{"formula": "Ba₂In₂Se₅", "sg": "Pbca", "xc": "AM05", "formation enthalpy [eV per atom]": -1.26}
{"formula": "cubic Laves phase HoIr₂", "xc": "GGA-PBEsol", "formation enthalpy [eV per atom]": -0.81}
{"formula": "AgGaTe₂", "sg": "I-42d", "xc": "MS2", "formation enthalpy [eV per atom]": -0.24, "observed": "formation enthalpy -140.2 kJ/mol"}
{"formula": "K3GdF6", "sg": "P21/c", "xc": "r2SCAN+D3", "formation enthalpy [eV per atom]": -3.56}
{"formula": "FeGa₃", "sg": "P4₂/mnm", "xc": "PET-OMATPES (a learned potential that was trained on r2SCAN), at its own relaxed structure and not DFT's", "formation enthalpy [eV per atom]": -0.11, "observed": "formation enthalpy -99.2 kJ/mol (powder, 298 K, direct synthesis calorimetry)"}
{"formula": "Co₂B", "sg": "I4/mcm", "xc": "vdW-DF2", "formation enthalpy [eV per atom]": -0.07}
{"formula": "K2Si2O5", "sg": "Cc", "xc": "MACE-MPA-0 (a learned potential that was trained on PBE), at its own relaxed structure and not DFT's", "formation enthalpy [eV per atom]": -2.47, "observed": "formation enthalpy -2508.7 kJ/mol (monoclinic, 298 K)"}
{"formula": "Na7Co2O6", "sg": "C2/c", "xc": "DFT-LDA", "formation enthalpy [eV per atom]": -1.40}